Within mBEEF, PbAg2C2O6 (P-3) (remark: doubtful) is found to have a harmonic mean of the directional hole effective masses of 4.806 m₀.

Within DFT (PBEsol), CoSb2-type IrN2 (+1% uniaxial strain along [010]) is found to have a harmonic mean of the directional hole effective masses of 0.395 m₀, an E_strained − E_unstrained of 2.268 meV/atom and a longitudinal stress in uniaxial tension (+) or compression (−) of 8.181 GPa.

YSH (P-6m2) was studied in DFT-LDA, where its calculated energy gap equals 1.38 eV.

Fe8Au (Immm) (spins ferromagnetic) was studied in DFT (PBEsol), where its near-Fermi-level density of states (DOS, window half-width ≈ 0.4 eV) equals 0.915 states/eV per atom, its spin polarization P close to the Fermi level equals -13.33 % and its maximum local spin moment equals 2.481 μB.

RhNi3Al4 (P4/mmm) was studied in SevenNet-0 (machine-learned potential), where its ΔE_f equals -0.77 eV per atom.

Within OFR2, CaVSe3 (Pnma) is found to have a near-Fermi-level density of states (DOS, window half-width ≈ 0.4 eV) of 0.531 states/eV per atom, a spin polarization P close to the Fermi level of 81.50 % and a maximum local spin moment of 1.453 μB.

LiCd2ScTe4 (I-42m) was studied in PET-OMAD-S (machine-learned potential), where its bulk elastic modulus equals 31 GPa.

Within RPA@r2SCAN, Cd3N2 (P-3m1) is found to have a ΔE_f of 0.59 eV per atom. In the lab, Cd3N2 (Ia-3) shows a formation enthalpy of 162 kJ/mol (298 K).

Within hybrid DFT (HSE06), double perovskite Ba2LuRuO6 (started as Fm-3m) is found to have a maximum local spin moment of 2.141 μB. In experiments on Ba2LuRuO6 (Fm-3m), the ordered moment is 2.43 μB (for Ru, with the magnetic form factor of Zr⁺, at 5 K, by neutron diffraction, on a powder).

Au3Cu (Pmmn) (-0.8% biaxial strain in the (001) plane) was studied in DFT (r2SCAN), where its average volume per atom equals 16.1 A^3/atom. In experiments on unstrained Au3Cu (Pm-3m), the volume is 17.07 Å³/atom (diffraction).

Within rVV10, C22H12S2 (P2_1) is found to have a calculated E_g (direct) of 1.339 eV.

SrCaRuH6 (F-43m) was studied in MACE-MPA-0 (machine-learned potential), where its ΔE_f equals -0.65 eV per atom.

Within DFT (r2SCAN), Sc4As3S (Cmmm) is found to have a ΔE_f of -1.78 eV per atom.

Within DFT (PBEsol), PbZn2O3 (Immm) is found to have a Debye temperature from elastic constants of 340.0 K.

Hg2Cd3S3Te2 (R3m) was studied in TASK, where its calculated energy gap equals 0.00 eV.

Within PET-OMat-S (machine-learned potential), Hf4CuNi3Ge8 (I-42m) is found to have a stiffness matrix element C44 of 85.72 GPa, a Poisson's ratio (Voigt–Reuss–Hill average) of 0.277, a speed of sound (longitudinal, polycrystalline) of 4.668 km s⁻¹, a transverse acoustic velocity v_T in polycrystalline form of 2.593 km s⁻¹ and a Debye temperature from elastic constants of 340.5 K.